DFT-PBEsol gives sigma-nickel(II) pyrophosphate in P2$_1$/c (remark: not the ground state) a hole effective mass m$_h$* harmonically averaged over directions of 1.776 m₀ and a maximum site-projected spin moment of 1.619 Bohr magnetons.

DFT-r2SCAN predicts that monoclinic WNbTi2C3 in Cm (biaxial ε∥ = +1.2%, (001) plane) has an E$_{strained}$ − E$_{unstrained}$ of 4.387 meV/atom and a mean biaxial stress (tension positive) of 5.179 GPa.

PBEsol+D3(BJ) gives C$_4$H$_{12}$F$_4$O$_2$Se$_2$Sn$_2$ in P$\bar{1}$ (remark: doubtful: the cell may not be fully relaxed) a CBM effective mass of 1.53 m₀.

HSE06+BSE gives SrCaY4O8 in F-43m (-2.4% biaxial strain in the (001) plane, other dimensions held) an index of refraction at 589 nm (excitons included) of 1.985.

DFT-r2SCAN predicts that Pd2As in Cmc21 (-1.2% biaxial strain in the (001) plane) has a longest As–neighbour distance in the first coordination sphere of 2.846 Å and a (001) out-of-plane strain of 1.209 %.

vdW-DF predicts that Ti$_2$PtSe$_2$Te$_4$ in P$\bar{6}$m2 has a computed energy band gap of 0.00 eV.

DFT-PBEsol gives NiRhCo$_4$ in P$\bar{6}$m2 (remark: without LO-TO splitting) a top zone-centre optical mode of 309 cm⁻¹.

DFT-r2SCAN predicts that stannite CdCu$_2$SiTe$_4$ in I$\bar{4}$2m (biaxial ε$_∥$ = -4.5%, (100) plane) has an atomic volume of 26.9 Å³ per atom.

rMS-RPBEl predicts that InZrN2 in P4/mmm (on the lattice of YZrN2) has a computed energy band gap of 0.00 eV.

Hartree-Fock predicts that Ta$_2$HgO$_6$ in P4$_2$/mnm (biaxial ε$_∥$ = +3%, (001) plane) has a computed minimum vertical band gap of 12.35 eV.

DFT (LDA) predicts that Pt$_4$La$_2$Mg$_3$Ca in C222 has an atomic volume of 21.0 Å³ per atom.

DFT-PBEsol predicts that HfZrNi4 in P-3m1 (remark: without LO-TO splitting) has a top zone-centre optical mode of 342 cm⁻¹.

DFT-PBEsol predicts that Ti2CoMg in F-43m has a computed energy band gap of 0.00 eV.

r2SCAN+SOC gives ZnPd$_3$Sr$_2$Ge$_4$ in P$\bar{4}$m2 an atomic volume of 19.8 Å³ per atom.

PET-OMat-S (machine-learned potential) gives AlFeCu$_2$O$_4$ in P$\bar{3}$m1 a VRH shear modulus G of 72.57 GPa, a Hill-averaged Young's modulus of 186.7 GPa, a C$_{11}$ of 265.4 GPa, a C$_{12}$ of 44.64 GPa, a C$_{13}$ of 66.54 GPa and a C$_{33}$ of 477.5 GPa.

DFT-r2SCAN gives VNbN$_2$ in Pmm2 a longest N–neighbour distance in the first coordination sphere of 2.181 Å.

DFT-PBEsol gives CuGeSiP$_3$ in Cm (ordered Cm structure with 57% unlike-atom pairs) an atomic volume of 18.5 Å³ per atom.

DFT-r2SCAN gives MoCoSi in P4/nmm a ΔH$_f$ of -0.35 eV/atom.

DFT-r2SCAN predicts that Rh5PtNi4 in P3m1 (-3.6% uniaxial strain along [0001]) has a DOS near E$_F$ (about ±0.2 eV) of 1.316 states/eV per atom, an electron spin polarization in an energy window around E$_F$ of -6.79 % and a maximum site-projected spin moment of 0.950 Bohr magnetons.

DFT-HSE06 gives Pd$_2$Si$_3$Ge in Pn$\bar{3}$m (remark: doubtful: it includes the strain energy of another functional's geometry) a ΔH$_f$ of -0.20 eV/atom.

HISS gives Pt$_5$Mn$_3$ in P2/m (biaxial ε$_∥$ = +1%, (001) plane) a DOS near E$_F$ (about ±0.4 eV) of 0.331 states/eV per atom and a maximum site-projected spin moment of 4.419 Bohr magnetons.

DFT-PBEsol predicts that lithium hexafluoroplumbate in P$\bar{3}$1m has a C$_{33}$ of 100.6 GPa, a C$_{44}$ of 45.31 GPa, a VRH Poisson's ratio of 0.262, a polycrystalline P-wave velocity of 4.362 km/s, a transverse elastic wave velocity in the polycrystal of 2.479 km/s and a Debye temperature Θ$_D$ from the average sound velocity of 364.8 K.

DFT-r2SCAN predicts that tantalum arsenide in I4$_1$md has a cell parameter a of 3.438 Å, a lattice parameter c of 11.74 Å, a D$_{calc}$ of 12.24 g/cc, a mean nearest-neighbour (NN) spacing of 2.611 Å, a minimum first-shell coordination distance d$_{min}$ of As of 2.611 Å and a longest As–neighbour distance in the first coordination sphere of 2.618 Å. As measured, it has a = 3.435, c = 11.641 Å (body-centred tetragonal NbAs type, literature crystal structure determination).

r2SCAN+rVV10 predicts that C$_2$H$_7$N$_3$S$_2$ in P$\bar{1}$ (under 3 GPa pressure) (remark: doubtful: the cell may not be fully relaxed) has a CBM effective mass of 1.48 m₀.